{"formula": "wurtzite indium nitride", "case": "Bi_{In} center, 1-in-18 replacement", "measured": "undoped InN (P63mc): band gap 0.68 eV (300 K, direct)", "xc": "M05-2X", "computed maximum gap around the Fermi energy [eV]": 2.726, "computed electronic gap between occupied and empty levels [eV]": 2.726}
{"formula": "In5NP2As2", "sg": "Cm, monoclinic", "case": "In_{i}^{×} center, 30 atoms per supercell", "xc": "HSE", "computed maximum gap around the Fermi energy [eV]": 0.358, "computed electronic gap between occupied and empty levels [eV]": 0.000}
{"formula": "InAlP2", "sg": "P-4m2", "case": "Pb substituting for In, 12.5% Pb", "measured": "Al0.5In0.5P (alloy, F-43m): smallest direct gap 2.69 eV (film, 5 K)", "xc": "r2SCANh", "remark": "doubtful: the k-mesh, or the interpolation on it, may be too coarse", "computed maximum gap around the Fermi energy [eV]": 1.004, "computed electronic gap between occupied and empty levels [eV]": 0.000, "net μ_spin per cell [μ_B]": 0.500, "maximum local spin moment [μ_B]": 0.050}
{"formula": "ordered inverse spinel zinc orthotitanate", "measured": "Zn2TiO4 (cubic inverse spinel, Fd-3m): optical gap 3.44 eV (direct Tauc plot, phase assigned within multiphase powder, diffuse reflectance Tauc plot)", "xc": "HSE", "computed maximum gap around the Fermi energy [eV]": 4.242, "computed electronic gap between occupied and empty levels [eV]": 4.242}
{"formula": "CdAlSbTe", "sg": "R3m, rhombohedral", "xc": "HISS+SOC", "computed maximum gap around the Fermi energy [eV]": 1.877, "computed electronic gap between occupied and empty levels [eV]": 1.877}
{"formula": "Li2O (lithium oxide)", "sg": "Fm-3m, cubic", "measured": "band gap 8.0 eV", "xc": "r2SCAN+D3(BJ)", "computed maximum gap around the Fermi energy [eV]": 5.831, "computed electronic gap between occupied and empty levels [eV]": 5.831}
{"formula": "Sc3Ga3Al2N8", "sg": "P-4, tetragonal", "xc": "sX-LDA", "computed maximum gap around the Fermi energy [eV]": 3.793, "computed electronic gap between occupied and empty levels [eV]": 3.793}
{"formula": "K2RuBr6", "sg": "C2/m, monoclinic", "xc": "MS-B86bl", "computed maximum gap around the Fermi energy [eV]": 0.739, "computed electronic gap between occupied and empty levels [eV]": 0.124}
{"formula": "NaCd2GaO4", "sg": "I-42m", "case": "neutral O interstitial, 40-atom cell", "xc": "DD-RSH-CAM", "computed maximum gap around the Fermi energy [eV]": 3.624, "computed electronic gap between occupied and empty levels [eV]": 3.624}
{"formula": "MgV2O6 (magnesium metavanadate)", "sg": "C2/m, monoclinic", "case": "Br_{O} center (2-fold site), 1-in-36 replacement", "xc": "DFT-LDA", "remark": "doubtful: this method may have relaxed the cell to another structure than the given one", "computed maximum gap around the Fermi energy [eV]": 1.922, "computed electronic gap between occupied and empty levels [eV]": 0.296}
{"formula": "CuI (copper(I) iodide)", "sg": "P-3m1, trigonal", "measured": "CuI (γ, zincblende, F-43m): band gap 3.12 eV (0 K, direct)", "xc": "DFT-LDA", "computed maximum gap around the Fermi energy [eV]": 1.475, "computed electronic gap between occupied and empty levels [eV]": 1.475}
{"formula": "Cs2Hg3Se4", "sg": "C2/m, monoclinic", "measured": "Cs2Hg3Se4 (Ibam): band gap 2.6 eV", "xc": "GGA-PBEsol", "computed maximum gap around the Fermi energy [eV]": 1.111, "computed electronic gap between occupied and empty levels [eV]": 1.111}